## SbSe2 in P-3m1
mBEEF results
density of states within about 0.2 eV of the Fermi level: 0.568 states/eV per atom
mean Fermi velocity: 4.426 10⁵ m/s

## PdTe2 in Pa-3
LDA results
longitudinal speed of sound in a polycrystal: 4.080 km/s
transverse speed of sound in a polycrystal: 1.938 km/s
elastic Debye temperature: 225.9 K
lab value: PdTe2 (trigonal CdI2 type, P-3m1): Debye temperature = 202 K (single crystal, calorimetric, thermal relaxation calorimetry)

## cubic CdSe in F-43m, (110) in-plane biaxial strain of +2.4%
SCAN results
volume: 29.2 Å³/atom
lab value: unstrained CdSe (P63mc): volume = 28.05 Å³/atom (diffraction)

## PdCo3Ni3 in R3m
SevenNet-0 (machine-learned potential) results
lowest optical phonon at the zone centre (negative if imaginary): 45.70 cm⁻¹

## ZnCdMg2S4 in P3m1
MACE-MPA-0 (machine-learned potential) results
bulk modulus: 56 GPa

## Al6AuCuLa6Si4 in P-62m, (0001) in-plane biaxial strain of +4.5%
r2SCAN results
strain normal to the (0001) plane: -3.190 %

## Pd2Co2GeSi in P4mm
HSE06 results
net moment: 0.62 μB/atom

## OsTa5 in P4/mmm
r2SCAN results
volume: 17.3 Å³/atom

## Li4Rb3KTe4 in I4mm, ε_biax = -1.5% in the (001) plane, all other strains zero
LDA results
mean electron mass: 0.23 m_e

## VNb8 in I4/mmm, ε_[001] = -0.8%, uniaxial
r2SCAN results
density of states within about 0.2 eV of the Fermi level: 1.421 states/eV per atom
energy relative to the unstrained cell: 0.562 meV/atom
uniaxial stress, positive in tension: -1.152 GPa

## SnAu2Sb in P4/mmm
optB88-vdW results
lowest optical phonon at the zone centre (negative if imaginary): 23.86 cm⁻¹

## Ni2CoSi4 in R-3m
PBEsol results
lowest optical phonon at the zone centre (negative if imaginary): 144.1 cm⁻¹

## MoCr4V2Ta in Pmmm
HSE06 results
volume: 12.9 Å³/atom

## BiLa4Mg4P3O2 in Amm2
r2SCAN+D3(BJ)-ATM results
energy of formation: -1.63 eV/atom

## K8NaLi3P4 in Imm2
r2SCAN results
lattice constant a: 4.953 Å
lattice constant b: 21.25 Å
lattice constant c: 8.557 Å
density: 1.772 g/cm³
mean distance to the nearest neighbour: 3.060 Å

## Kr in Fm-3m, under 4 GPa
HSE06+D3 results
lattice constant a: 5.116 Å
density: 4.156 g/cm³
mean distance to the nearest neighbour: 3.618 Å
shortest distance from Kr to its first shell of neighbours: 3.618 Å
longest distance from Kr to its first shell of neighbours: 3.618 Å
change in volume: -38.62 %
lab value: Kr (fcc, Fm-3m) at ambient pressure: a = 5.721 Å; Kr (solid, Fm-3m) at ambient pressure: density = 3.092 g/cm³ (0 K)

## Bi2Pb7 in P-31m, (0001) in-plane biaxial strain of -1.6%
r2SCAN results
remark: doubtful: the k-mesh, or the interpolation on it, may be too coarse
lattice constant a: 6.107 Å
lattice constant c: 8.598 Å
mean distance to the nearest neighbour: 3.501 Å
shortest distance from Pb to its first shell of neighbours: 3.501 Å
longest distance from Pb to its first shell of neighbours: 3.544 Å

## WMg3N4 in I-42m
PBEsol results
remark: without LO-TO splitting
top optical phonon: 895 cm-1

## CrZr6Sb2 in P-62m
LDA results
density of states within about 0.2 eV of the Fermi level: 0.933 states/eV per atom

## Pd9MoTa2 in P4/mmm, (001) in-plane biaxial strain of +3.6%
EAM (force field) results
energy relative to the unstrained cell: -5.115 meV/atom
mean in-plane stress, positive in tension: -1.495 GPa

## CaFe2Si2 in I4/mmm, -1% uniaxial strain along [001]
SOGGA11 results
net moment: 0.19 μB/atom

## BiHg2BaSb in P21/m
r2SCAN results
density: 8.920 g/cm³
mean distance to the nearest neighbour: 3.056 Å
lattice constant a: 5.650 Å
lattice constant b: 4.894 Å
lattice constant c: 11.73 Å
β of the conventional cell: 93.75 °

## W2ZnMgO8 in P2
PBEsol results
bulk modulus: 152 GPa

## CsVSe2 in C2/c, spins alternating (010) planes
PBEsol results
net moment: 0.00 μB/atom

## CaB2O3F2 in P31m
SevenNet-0 (machine-learned potential) results
remark: without LO-TO splitting
top optical phonon: 1002 cm-1

## Ti5Ge2Si3 in P2/m, under 3 GPa
r2SCAN results
volume: 14.6 Å³/atom

## TiSc3C2 in P63/mmc, under 6 GPa
r2SCAN results
volume: 16.0 Å³/atom

## C7H6FN3O4S2 in P1, (001) in-plane biaxial strain of +2.4%
PET-OMAD-S+D3(BJ) (machine-learned potential) results
energy relative to the unstrained cell: 0.970 meV/atom
mean in-plane stress, positive in tension: 0.491 GPa

## BaIrGeO6 in P312
rSCAN results
remark: doubtful: it includes the strain energy of another functional's geometry
energy of formation: -1.73 eV/atom

## Ni2TaZrSi4 in P4mm
BLYP results
net moment: 0.05 μB/atom

## CoGdGe3 in Cmmm
PET-OMat-S (machine-learned potential) results
energy of formation: -0.53 eV/atom

## SiNbO4 in I-4m2
PBEsol results
energy of formation: -2.53 eV/atom